{"formula": "Re2SCl12", "sg": "P2_1/m", "xc": "r²SCAN+rVV10 shifted to the HSE06 gap", "refractive index at 589 nm in a direction 41° from the a axis": 2.19, "n (E ∥ b, λ = 589 nm)": 2.20, "refractive index (589 nm, 44° from c)": 2.47}
{"formula": "AgPbCuO4", "sg": "Imma", "xc": "r²SCAN shifted to the HSE06 gap", "RI at 589 nm (along a)": 3.77, "n (E ∥ b, λ = 589 nm)": 3.01, "nc(589 nm)": 2.22}
{"formula": "C11H8AgN5O3", "sg": "P-1", "xc": "r²SCAN+rVV10 shifted to the HSE06 gap", "refractive index at 589 nm in a direction 43° from the a axis": 1.65, "index of refraction at 40° to the b-axis for a wavelength of 589 nm": 1.99, "refractive index (589 nm, 42° from c)": 2.11}
{"formula": "PbGe4O9", "sg": "P321", "observed": "PbGe4O9 (otjisumeite): refractive index 1.943 (single crystal, at 589 nm, greatest principal value)", "xc": "r²SCAN shifted to the HSE06 gap", "refractive index at 589 nm (E ⊥ c)": 1.92, "nc(589 nm)": 1.89}
{"formula": "K2Co(NO2)2Cl2", "sg": "P-1", "xc": "r²SCAN+U shifted to the HSE06 gap", "index of refraction at 39° to the b-axis for a wavelength of 589 nm": 1.56, "refractive index at 589 nm in a direction 48° from the a axis": 1.61, "refractive index at 589 nm in a direction 47° from the a axis": 1.81}
{"formula": "Li5ThP3", "sg": "Cmcm", "xc": "r²SCAN shifted to the HSE06 gap", "RI at 589 nm (along a)": 3.20, "n (E ∥ b, λ = 589 nm)": 3.61, "nc(589 nm)": 3.76}
{"formula": "PdHfF6", "sg": "P-31c", "xc": "r²SCAN shifted to the HSE06 gap", "refractive index at 589 nm (E ⊥ c)": 1.58, "nc(589 nm)": 1.61}
{"formula": "C8H4O4Zn", "sg": "P2_1/c", "xc": "r²SCAN+rVV10 shifted to the HSE06 gap", "refractive index (589 nm, 54° from c)": 1.72, "n (E ∥ b, λ = 589 nm)": 1.80, "refractive index at 589 nm in a direction 34° from the a axis": 1.93}
{"formula": "MgWO4", "sg": "P2/c", "observed": "refractive index 2.167 (at 1064 nm, greatest principal value, prisms)", "xc": "r²SCAN shifted to the HSE06 gap", "refractive index (589 nm, 6° from c)": 2.05, "n (E ∥ b, λ = 589 nm)": 2.08, "refractive index nearly perpendicular to (100) at a wavelength of 589 nm": 2.13}
{"formula": "Fe2TcCl8", "sg": "C2/m", "xc": "r²SCAN+U+rVV10 shifted to the HSE06 gap", "refractive index (589 nm, 43° from c)": 1.53, "n (E ∥ b, λ = 589 nm)": 2.07, "refractive index at 589 nm in a direction 42° from the a axis": 2.35}
{"formula": "MgCrO4", "sg": "C2/m", "xc": "r²SCAN shifted to the HSE06 gap", "refractive index at 589 nm in a direction 33° from the a axis": 2.11, "n (E ∥ b, λ = 589 nm)": 2.16, "refractive index (589 nm, 47° from c)": 2.20}
{"formula": "FrPtIO6", "sg": "P312", "xc": "r²SCAN shifted to the HSE06 gap", "refractive index at 589 nm (E ⊥ c)": 2.08, "nc(589 nm)": 1.86}
{"formula": "K2PmSmS4", "sg": "P2/m", "xc": "r²SCAN+rVV10 shifted to the HSE06 gap", "refractive index along c* at a wavelength of 589 nm": 2.18, "n (E ∥ b, λ = 589 nm)": 2.33, "RI at 589 nm (along a)": 2.33}
{"formula": "Ag7S2ClF2", "sg": "Imm2", "xc": "r²SCAN shifted to the HSE06 gap", "RI at 589 nm (along a)": 3.02, "n (E ∥ b, λ = 589 nm)": 2.56, "nc(589 nm)": 3.00}
{"formula": "Cs2WSe4", "sg": "Pnma", "xc": "r²SCAN+rVV10 shifted to the HSE06 gap", "RI at 589 nm (along a)": 2.62, "n (E ∥ b, λ = 589 nm)": 2.70, "nc(589 nm)": 2.70}
{"formula": "C28H28CuN2O8", "sg": "P-1", "xc": "r²SCAN+rVV10 shifted to the HSE06 gap", "index of refraction at 28° to the b-axis for a wavelength of 589 nm": 1.64, "refractive index at 589 nm in a direction 11° from the a axis": 1.76, "refractive index (589 nm, 37° from c)": 1.88}
{"formula": "MgWTe3O12", "sg": "P2", "xc": "r²SCAN shifted to the HSE06 gap", "refractive index nearly perpendicular to (100) at a wavelength of 589 nm": 2.10, "n (E ∥ b, λ = 589 nm)": 2.22, "refractive index (589 nm, 4° from c)": 2.37}
{"formula": "BaCaCdBr6", "sg": "P-31c", "xc": "r²SCAN+rVV10 shifted to the HSE06 gap", "refractive index at 589 nm (E ⊥ c)": 1.85, "nc(589 nm)": 1.84}
{"formula": "Al2Sn(BO3)2F2", "sg": "I4_1/amd", "xc": "r²SCAN shifted to the HSE06 gap", "refractive index at 589 nm (E ⊥ c)": 1.62, "nc(589 nm)": 1.61}
{"formula": "FeBrCl2", "sg": "Imma", "xc": "r²SCAN+U+rVV10 shifted to the HSE06 gap", "RI at 589 nm (along a)": 2.81, "n (E ∥ b, λ = 589 nm)": 2.01, "nc(589 nm)": 1.96}
{"formula": "CsNaHfSe3", "sg": "Cmcm", "xc": "r²SCAN+rVV10 shifted to the HSE06 gap", "RI at 589 nm (along a)": 2.30, "n (E ∥ b, λ = 589 nm)": 2.30, "nc(589 nm)": 2.58}
{"formula": "Ba2YScO5", "sg": "Cmc21", "xc": "r²SCAN shifted to the HSE06 gap", "RI at 589 nm (along a)": 1.99, "n (E ∥ b, λ = 589 nm)": 1.98, "nc(589 nm)": 1.96}
{"formula": "Rb2Li2PaS4", "sg": "C2/m", "xc": "r²SCAN+rVV10 shifted to the HSE06 gap", "refractive index (589 nm, 5° from c)": 2.04, "index of refraction at 30° to the b-axis for a wavelength of 589 nm": 2.14, "refractive index at 589 nm in a direction 33° from the a axis": 2.14}
{"formula": "Na2NiCl5", "sg": "P2_1/m", "xc": "r²SCAN+U+rVV10 shifted to the HSE06 gap", "n (E ∥ b, λ = 589 nm)": 1.82, "refractive index nearly perpendicular to (100) at a wavelength of 589 nm": 1.78, "refractive index (589 nm, 6° from c)": 1.98}